Computed values

Calculations on Au₂Ba₂Zn in C2/m (-0.8% (001) biaxial strain) with HSE06 yield an electronic DOS in a window of about ±0.2 eV centered on the Fermi energy of 0.585 states/eV per atom.
Calculations on AgHf₂ in Cmmm with HSE06 yield an electronic DOS in a window of about ±0.2 eV centered on the Fermi energy of 1.020 states/eV per atom.
With HSE06, we obtain for Pd₇Ta in C2/m an electronic DOS in a window of about ±0.2 eV centered on the Fermi energy of 0.348 states/eV per atom.
Calculations on PPt₅Ti in P4/mmm (+2% (001) biaxial strain) with OFR2 yield an electronic DOS in a window of about ±0.2 eV centered on the Fermi energy of 0.647 states/eV per atom, an E_strain of 11.28 meV atom⁻¹ and an average in-plane stress (σ_xx + σ_yy)/2 (tensile > 0) of 5.642 GPa.
With r2SCAN+SOC, we obtain for CuIrNb₂Ti₂ in P4/mmm an electronic DOS in a window of about ±0.2 eV centered on the Fermi energy of 0.888 states/eV per atom.
Calculations on Cd₃V in Pm3̄m (at the lattice parameters of NbCd₃) with PBEsol yield an electronic DOS in a window of about ±0.2 eV centered on the Fermi energy of 1.107 states/eV per atom, a Fermi velocity averaged over the Fermi surface of 2.407 10⁵ m/s, a spin polarization near the Fermi level of 9.49 % and a maximum local spin moment of 1.550 Bohr magnetons.
Calculations on W4C3 in R-3m (on the lattice of V4C3) with r2SCAN+SOC yield an electronic DOS in a window of about ±0.2 eV centered on the Fermi energy of 0.393 states/eV per atom.
Calculations on Rh₃W in I4/mmm with PBEsol yield an electronic DOS in a window of about ±0.2 eV centered on the Fermi energy of 0.693 states/eV per atom, a Hill-averaged shear modulus G_H of 171.9 GPa, a Young's modulus (Voigt–Reuss–Hill average) of 436.9 GPa, a structural energy difference relative to the P63/mmc form of 49.03 meV atom⁻¹, a Poisson's ratio (Voigt–Reuss–Hill average) of 0.270 and an isotropic aggregate V_P of 6.097 km/s.
Calculations on Rh₃Ti₂Zn₃ in R3̄m with LDA yield an electronic DOS in a window of about ±0.2 eV centered on the Fermi energy of 1.011 states/eV per atom.
With AM05, we obtain for Co₃Ta₄ in P6/mmm an electronic DOS in a window of about ±0.2 eV centered on the Fermi energy of 0.985 states/eV per atom.
Calculations on Ge₇Pb₃ in I4̄m2 (at the lattice parameters of Sn₃Ge₇) with r2SCAN yield an electronic DOS in a window of about ±0.2 eV centered on the Fermi energy of 0.178 states/eV per atom.
With PBEsol, we obtain for Co2Pt7 in P-31m an electronic DOS in a window of about ±0.2 eV centered on the Fermi energy of 1.142 states/eV per atom, a spin polarization near the Fermi level of -37.02 % and a maximum local spin moment of 2.018 Bohr magnetons.
With PBEsol, we obtain for Sc2MnAg in P4/mmm an electronic DOS in a window of about ±0.2 eV centered on the Fermi energy of 0.925 states/eV per atom, a Fermi velocity averaged over the Fermi surface of 2.987 10⁵ m/s, a spin polarization near the Fermi level of -46.72 % and a maximum local spin moment of 1.298 Bohr magnetons.
Calculations on Hf2Zr2NbN5 in R-3m (on the lattice of Hf2Ti2NbN5) with TM (remark: doubtful) yield an electronic DOS in a window of about ±0.2 eV centered on the Fermi energy of 0.345 states/eV per atom.
Calculations on PbTh in R3̄m with HSE06 (remark: doubtful) yield an electronic DOS in a window of about ±0.2 eV centered on the Fermi energy of 0.655 states/eV per atom and a Fermi velocity averaged over the Fermi surface of 6.151 10⁵ m/s.
With TM, we obtain for NbPtS₆Sn in P3m1 (at 1 GPa) an electronic DOS in a window of about ±0.2 eV centered on the Fermi energy of 0.267 states/eV per atom.
Calculations on Ba₃Ni in Cmmm with LDA yield an electronic DOS in a window of about ±0.2 eV centered on the Fermi energy of 0.811 states/eV per atom and a Fermi velocity averaged over the Fermi surface of 3.023 10⁵ m/s.
With r2SCAN+rVV10, we obtain for PdNb2S6 in C2/m (-1% uniaxial strain along [010]) an electronic DOS in a window of about ±0.2 eV centered on the Fermi energy of 0.158 states/eV per atom.
With PBEsol, we obtain for GaPdPtZn in P4mm an electronic DOS in a window of about ±0.2 eV centered on the Fermi energy of 0.270 states/eV per atom, a Fermi velocity averaged over the Fermi surface of 8.487 10⁵ m/s, a Hill-averaged shear modulus G_H of 53.69 GPa, a Young's modulus (Voigt–Reuss–Hill average) of 146.7 GPa, a stiffness matrix element C11 of 280.8 GPa and a stiffness matrix element C12 of 112.5 GPa.
With LAK, we obtain for HfSbSr in I4/mmm an electronic DOS in a window of about ±0.2 eV centered on the Fermi energy of 0.721 states/eV per atom.
Calculations on HfSi in Fm3̄m with rSCAN yield an electronic DOS in a window of about ±0.2 eV centered on the Fermi energy of 0.244 states/eV per atom and a Fermi velocity averaged over the Fermi surface of 4.702 10⁵ m/s.
With HSE06, we obtain for HgSeSn₄Te₄ in I4mm (sheared by +3% between the [110] and [001] axes) an electronic DOS in a window of about ±0.2 eV centered on the Fermi energy of 0.221 states/eV per atom.
With optB88-vdW, we obtain for tetragonal Ge₂LaPt₂ an electronic DOS in a window of about ±0.2 eV centered on the Fermi energy of 0.542 states/eV per atom.
With rVV10, we obtain for PdSe in R3̄m an electronic DOS in a window of about ±0.2 eV centered on the Fermi energy of 0.614 states/eV per atom and a Fermi velocity averaged over the Fermi surface of 6.026 10⁵ m/s.
With PBEsol+SOC, we obtain for Co₂FeSi in Fm3̄m an electronic DOS in a window of about ±0.2 eV centered on the Fermi energy of 1.126 states/eV per atom, a maximum local spin moment of 2.727 Bohr magnetons and a largest single-atom μ_orb (magnitude) of 0.067 Bohr magnetons. When it is measured, the ordered moment is 2.6 μB (L2_1 full Heusler, for Fe, 300 K, XMCD at L2).
With LDA, we obtain for Au₂CdTe₂ in P2₁/m an electronic DOS in a window of about ±0.2 eV centered on the Fermi energy of 0.394 states/eV per atom.
Calculations on Ag₃Co₃Mo₂ in Amm2 (under uniaxial strain of -3% in the [010] direction) with r2SCAN yield an electronic DOS in a window of about ±0.2 eV centered on the Fermi energy of 0.687 states/eV per atom, a spin polarization near the Fermi level of 28.01 % and a maximum local spin moment of 1.510 Bohr magnetons.
Calculations on Sn2Te in P63/mmc with PBEsol (remark: doubtful) yield an electronic DOS in a window of about ±0.2 eV centered on the Fermi energy of 0.550 states/eV per atom.
With PBEsol, we obtain for LuNiP₂ in P4/nmm an electronic DOS in a window of about ±0.2 eV centered on the Fermi energy of 0.747 states/eV per atom.
Calculations on F₆NbZr in Fm3̄m (at the lattice parameters of TiNbF₆) with MS0 (remark: doubtful: a missing or small moment may come from starting with too little spin, or none) yield an electronic DOS in a window of about ±0.2 eV centered on the Fermi energy of 0.965 states/eV per atom.
Calculations on N₂TiZr in P6̄m2 with PBEsol yield an electronic DOS in a window of about ±0.2 eV centered on the Fermi energy of 0.274 states/eV per atom and a Fermi velocity averaged over the Fermi surface of 4.290 10⁵ m/s.
With r2SCAN, we obtain for FeTi2Si2 in Immm (+1.5% shear strain between [001] and [010]) an electronic DOS in a window of about ±0.2 eV centered on the Fermi energy of 0.685 states/eV per atom, an E_strain of 1.306 meV atom⁻¹ and a shearing stress of 2.030 GPa.